{"compound": "Ga2AlN3", "space_group": "C222_1, #20", "system": "(1 1 0) slab, 4.2 Å thin film", "method": "DFT (LDA)", "calculated VBM–CBM gap [eV]": 0.00, "expt.": "Ga2AlN3 (alloy, P63mc): band gap = 4.09 eV (film, photoluminescence peak)"}
{"compound": "Cu2CdSnS3Se", "space_group": "Cm, #8", "system": "neutral S monovacancy (VS) (site 1 of 2), 32-atom supercell, referenced to the pure elements", "method": "DFT-PBEsol", "formation enthalpy [eV]": 1.69}
{"compound": "3R-LaCuO2", "system": "Cu-site Be (BeCu), 12.5% Be doping", "method": "DFT-r2SCAN", "remark": "doubtful: the moment doesn't fit the electron count, so bands are partly filled on this k-mesh", "net spin magnetization integrated over the cell [μB]": 0.778, "maximum spin magnetic moment on a single atom [μB]": 0.016}
{"compound": "Ga2Al4AsSb5", "space_group": "C2, #5", "method": "DFT-r2SCAN", "cell parameter a [Å]": 6.085, "unit-cell parameter b [Å]": 18.23, "lattice parameter c [Å]": 6.085}
{"compound": "Ca4IrZn", "space_group": "C2/c", "system": "(001) surface, 8.2 Å film", "method": "DFT-PBEsol", "average distance from each atom to its closest neighbor [Å]": 2.828, "film thickness measured between the outermost atomic centers [Å]": 7.600, "shortest interatomic distance [Å]": 2.661}
{"compound": "HfZr5In8", "space_group": "Cmmm, #65", "method": "DFT-r2SCAN", "average distance from Zr to its 10 nearest neighbors [Å]": 3.124}
{"compound": "Hf2SnGeO8", "space_group": "I-4m2, #119", "method": "DFT-HSE06", "formation enthalpy [eV per atom]": -2.60}
{"compound": "TaNbNi", "space_group": "Fddd", "system": "(100) surface, 3.8 Å film", "method": "DFT-r2SCAN", "average distance from each atom to its closest neighbor [Å]": 2.499, "film thickness measured between the outermost atomic centers [Å]": 2.442, "shortest interatomic distance [Å]": 2.416}
{"compound": "MgTiPt6", "space_group": "P4/mmm, #123", "system": "Ti-site W (WTi), 1/4 substitution", "method": "DFT-PBEsol", "energy of substitution [eV]": 2.25}
{"compound": "RhCu3Ga3", "space_group": "P6_3/m, #176", "system": "(0001) slab, 8.2 Å thin film", "method": "DFT-PBEsol", "electronic DOS in a window of about ±0.2 eV centered on the Fermi energy [states/eV per atom]": 0.360}
{"compound": "Ti2NbC", "space_group": "C2/m, #12", "method": "DFT-r2SCAN", "atomic volume [Å³ per atom]": 14.3}
{"compound": "CuAl2AsSe2", "space_group": "I-4m2, #119", "system": "(1 0 0) slab, 5.9 Å thin film", "method": "DFT-r2SCAN", "average distance from each atom to its closest neighbor [Å]": 2.393, "film thickness measured between the outermost atomic centers [Å]": 4.621, "shortest interatomic distance [Å]": 2.349}
{"compound": "Hf4CN3", "space_group": "P-3m1, #164", "system": "(10-10) slab, 8.2 Å thin film", "method": "DFT-PBEsol", "electronic DOS in a window of about ±0.2 eV centered on the Fermi energy [states/eV per atom]": 0.469}
{"compound": "LaRu2Ge2", "space_group": "I4/mmm", "system": "(100) surface, 8.5 Å film", "method": "WC", "remark": "doubtful: it includes the strain energy of another functional's geometry", "γ_surf [J m⁻²]": 2.00}
{"compound": "Cd3Zn2SSe4", "space_group": "R3m", "method": "MACE-MPA-0+D3(BJ) (machine-learned potential)", "remark": "without LO-TO splitting", "highest optical phonon frequency at Γ [cm-1]": 283}
{"compound": "Al8C3N4", "space_group": "R-3m, #166", "system": "Al-site Be (BeAl) (next to 3 C), 1/24 substitution", "method": "r2SCAN+SOC", "remark": "doubtful: it includes the strain energy of another functional's geometry", "energy of substitution [eV]": 1.11}
{"compound": "SnGe2", "space_group": "Imma", "method": "DFT-r2SCAN", "formation enthalpy [eV per atom]": 0.06}
{"compound": "NaCl-type thulium monoantimonide", "method": "WC", "calculated VBM–CBM gap [eV]": 0.00}
{"compound": "CsLi2Br3", "space_group": "P-4m2, #115", "system": "Br-site Te (TeBr) (4-fold site), 1/24 substitution", "method": "PET-OMat-S (machine-learned potential)", "energy of substitution [eV]": 3.04}
{"compound": "Sn2Pt2S3Se5", "space_group": "P3m1, #156", "system": "neutral Sn self-interstitial (Sn_i), 48-atom supercell, referenced to the pure elements", "method": "rVV10", "formation enthalpy [eV]": 0.34}
{"compound": "W2NiP3", "space_group": "C2/m, #12", "system": "(1 0 0) slab, 6.1 Å thin film", "method": "DFT-r2SCAN", "vacuum work function [eV]": 4.61}
{"compound": "rock-salt neodymium monophosphide", "system": "(0 0 1) slab, 8.7 Å thin film", "method": "PBEsol+D3", "net magnetization [μB per atom]": 1.51}
{"compound": "Sb2AsS2", "system": "neutral Sb monovacancy (VSb) (3-fold site) in a sheet, 30-atom supercell, referenced to the pure elements", "method": "r2SCAN+SOC", "remark": "doubtful: it includes the strain energy of another functional's geometry", "formation enthalpy [eV]": 2.08}
{"compound": "TaMnFeSn", "space_group": "F-43m, #216", "method": "DFT-r2SCAN", "cell parameter a [Å]": 6.093, "calculated density [g/cm^3]": 12.05, "average distance from each atom to its closest neighbor [Å]": 2.638, "shortest interatomic distance [Å]": 2.638}